First-principles data

At the GW (G₀W₀@PBE) level, rhombohedral ZnSiN2 (zinc silicon nitride) (space group R3m) shows a calculated Eg^dir of 1.952 eV.
According to rSCAN, tetragonal B2AlAs3 (space group I-4m2) has an average volume per atom of 16.5 Å³/atom.
At the PBEsol on HSE06 bands + SOC level, zinc-blende ZnTe (at 1 GPa) shows a μn (directional avg., T = 300 K) of 1484 cm²/Vs and a hole mobility μh at 300 K (averaged over directions) of 185.6 cm²/Vs. When ZnTe (F-43m) at ambient pressure is measured, the hole mobility is 100 cm²/(V s) (298 K). When ZnTe (zincblende, F-43m) at ambient pressure is measured, the electron mobility is 340 cm²/(V s) (300 K).
According to r2SCAN meta-GGA, trigonal Ru2RhAg (space group P3m1) (remark: without LO-TO splitting) has a highest optical phonon frequency at Γ of 260 cm^-1.
According to DFT-LDA, rock-salt barium monoselenide has an average volume per atom of 34.2 Å³/atom. As measured, BaSe (Fm-3m) has a volume of 35.94 Å³/atom (diffraction).
At the DFT-LDA level, cubic Mo3Cu (space group Pm-3m) shows a near-Fermi-level density of states (DOS, window half-width ≈ 0.2 eV) of 0.571 states/eV per atom and a Fermi-surface average of vF of 6.304 10⁵ m/s.
According to DFT-LDA, hexagonal lanthanum oxysulphide (at 16 GPa) has an average volume per atom of 16.9 Å³/atom. As measured, La2O2S (P-3m1) at ambient pressure has a volume of 19.70 Å³/atom (diffraction).
At the PET-MAD-S 1.6+D3(BJ) (machine-learned potential) level, cubic Cs2PbCl6 (caesium hexachloroplumbate(IV)) (space group Fm-3m) (+2.4% biaxial strain in the (001) plane) shows a strain energy per atom of 1.582 meV/atom and a ⟨σ∥⟩ (tension positive) of 0.361 GPa.
At the GGA-PBEsol level, orthorhombic iron diselenide (+1% uniaxial strain along [001]) shows a lattice parameter a of 4.707 Å, a unit-cell edge length b of 5.689 Å, a c of 3.584 Å, a volumetric mass density of 7.397 g/cm³, an average nearest-neighbour interatomic distance of 2.329 Å and a distance from selenium to the closest atom in its first coordination shell of 2.329 Å. Measurements on FeSe2 (Pnnm) find a = 4.789, b = 5.777, c = 3.579 Å (148 K, diffraction, on the paper's own axes). Measurements on unstrained FeSe2 (marcasite, Pnnm) find a density of 7.12 g/cm³ (X-ray diffraction).
At the PET-OMAD-S (machine-learned potential) level, TaV (space group Pm-3m) shows a shear modulus (VRH average) of 25.06 GPa, a VRH Young's modulus of 71.66 GPa, a highest Γ-point phonon frequency of the simulation cell of 237.9 cm^-1, a ΔH_mix from the Im-3m end members V and Ta of 16.88 meV/atom, a Poisson's ratio (Hill) of 0.430 and a longitudinal wave velocity of the polycrystalline aggregate of 4.021 km s⁻¹.
At the GGA-PBEsol level, diamond cubic elemental silicon (space group Fd-3m) shows an average volume per atom of 20.1 Å³/atom. Experimentally, it has a volume of 20.02 Å³/atom (300 K, diffraction).
According to r2SCAN meta-GGA, Mg3ZnO4 (space group Pm-3m) (-2% biaxial strain in the (001) plane) has an average volume per atom of 9.1 Å³/atom.